Computed values

- copper nitride (Cu3N) (No. 221), +1.6% isotropic strain within the (110) plane: LDA volume 13.2 Å^3/atom [experimental value: unstrained Cu3N (Pm-3m): volume 13.87 Å³/atom (diffraction)]